First-principles data

MgTiO3 (magnesium titanate) (space group P4mm) / MACE-MPA-0 (machine-learned potential) (remark: without LO-TO splitting) / highest Γ-point phonon frequency 847 cm^-1; vs observed: MgTiO3 (R-3): highest zone-centre phonon = 714 cm⁻¹ (powder, 293 K, Raman spectroscopy)
Ge3Si3P4As2, sheet / PBE / EA 3.71 eV
HfZr2N3 (space group P-3m1), -2.4% [11-20] uniaxial strain / r2SCAN / average DOS within approximately ±0.4 eV of the Fermi level 0.308 states/eV per atom / total energy per atom referenced to zero strain 7.472 meV/atom / uniaxial stress σ (positive in tension) -8.741 GPa
ScAlO3 (scandium aluminate) (space group P3m1), P = 10 GPa / GW (G0W0 from PBE) / computed direct gap Eg,dir 5.758 eV